{"compound": "CdInAlS4", "system": "two-dimensional structure", "method": "r²SCAN+D4", "remark": "doubtful", "electron affinity χ [eV]": 4.1}
{"compound": "cubic perovskite BaMoO3", "method": "rev-vdW-DF2", "DOS within ~0.4 eV of E_F [states/eV per atom]": 0.410}
{"compound": "trigonal WMoS3Te", "space_group": "P3m1", "system": "Sb_W defect (next to 3 S and 3 Te), 1 in 6", "method": "PBE+D3(BJ)", "lattice constant a [angstrom]": 3.240, "unit-cell parameter c [angstrom]": 25.31, "average distance from the dopant site to its 6 nearest neighbors [angstrom]": 2.806, "ΔV/V (per-atom volumes) [%]": 2.041}
{"compound": "zinc-blende CdSe", "space_group": "F-43m", "system": "(110) surface, 12.9 Å film", "experiment": "CdSe (P63mc): electron affinity 4.95 eV (approximate value)", "method": "r2SCAN meta-GGA", "electron affinity χ [eV]": 4.4}
{"compound": "grattarolaite (Fe3PO7)", "space_group": "R3m", "experiment": "ordered moment 4.3 μB (rhombohedral, non-centrosymmetric, powder, for Fe)", "method": "DFT (PBEsol)", "remark": "not the ground state", "highest spin magnetic moment among all atomic sites [μ_B]": 4.045}
{"compound": "nickel (110)", "system": "3.7 Å film", "experiment": "Ni (Fm-3m): mean surface energy 2.28 J/m² (solid-vapor surface)", "method": "MACE-MPA-0 (machine-learned potential)", "E_surf [J/m²]": 2.4}
{"compound": "rhombohedral CdCoTe2", "space_group": "R3m", "method": "DFT (PBE)", "remark": "not the ground state", "magnetization M [μ_B/atom]": 0.5}
{"compound": "hexagonal Mn3Sn (0001)", "space_group": "P63/mmc", "system": "6.4 Å film", "method": "SevenNet-l3i5 (machine-learned potential)", "E_surf [J/m²]": 1.2}
{"compound": "tetragonal HZO (110)", "space_group": "I41/a", "system": "7.1 Å film", "method": "DFT (PBEsol)", "calculated E_g (direct) [eV]": 3.571}
{"compound": "rhombohedral ZnSiSb2", "space_group": "R3m", "system": "Ga_Zn defect, 1 in 7", "method": "PET-OMat-S (machine-learned potential)", "remark": "doubtful: it includes the strain energy of another functional's geometry", "substitution energy [eV]": -0.2}
{"compound": "B1 cadmium(II) oxide (001)", "system": "11.7 Å film", "method": "DFT (PBEsol)", "work function [eV]": 5.0}
{"compound": "monoclinic GeSn2N4 (010)", "space_group": "P21/m", "system": "5.0 Å film", "method": "MACE-MPA-0 (machine-learned potential)", "E_surf [J/m²]": 1.4}
{"compound": "tetragonal Zr3GeO8", "space_group": "I-42m", "system": "neutral V_Zr defect (4-fold site), 24-atom cell", "method": "r2SCAN meta-GGA", "avg. 1NN radial relaxation around the defect (+ outward, − inward) [angstrom]": -0.033, "maximum host-atom displacement [angstrom]": 0.313}
{"compound": "monoclinic Ge2AsP", "space_group": "Cm", "system": "two-dimensional structure, 1 layer", "method": "PBE0@PBE", "calculated band-gap energy [eV]": 2.8}
{"compound": "triclinic Ge5Si3", "space_group": "P1", "system": "neutral Ge_Si defect (site 2 of 3), 32-atom cell", "method": "DFT (PBE)", "calculated width of the largest electronic gap close to E_F [eV]": 0.537, "calculated E_LUMO − E_HOMO [eV]": 0.537}
{"compound": "gallium(III) nitride", "system": "(110) slab, about 8 Å thick, with Al for the outermost Ga", "method": "WC", "calculated band-gap energy [eV]": 1.7}